Calculated properties

| Formula | Symmetry | System | Theory | Volume [Å³ per atom] | experiment |
|---|---|---|---|---|---|
| 211 MAX phase vanadium aluminum carbide | - | +0.75% (101̄0) biaxial strain | PBEsol | 11.8 | - |
| Ni₄Co₅Pt | P3m1 | - | SevenNet-0 (machine-learned potential) | 11.6 | - |
| NbSn | Pm-3m | - | r2SCAN | 19.6 | - |
| SrCoNiP2 | F222 | I-4m2 order | r2SCAN | 16.7 | - |
| elemental silver | - | - | LAK | 19.3 | volume 16.87 Å³/atom (diffraction) |
| RbCdCO3F | P-6m2 | - | SevenNet-0+D3(BJ) (machine-learned potential) | 14.8 | RbCdCO3F (P-6c2): volume 15.23 Å³/atom (293 K, diffraction) |
| manganese monogermanide | Pm3̄m | - | LDA | 11.8 | - |
| Sn2NbTe4 | C2/m | - | r2SCAN | 31.7 | - |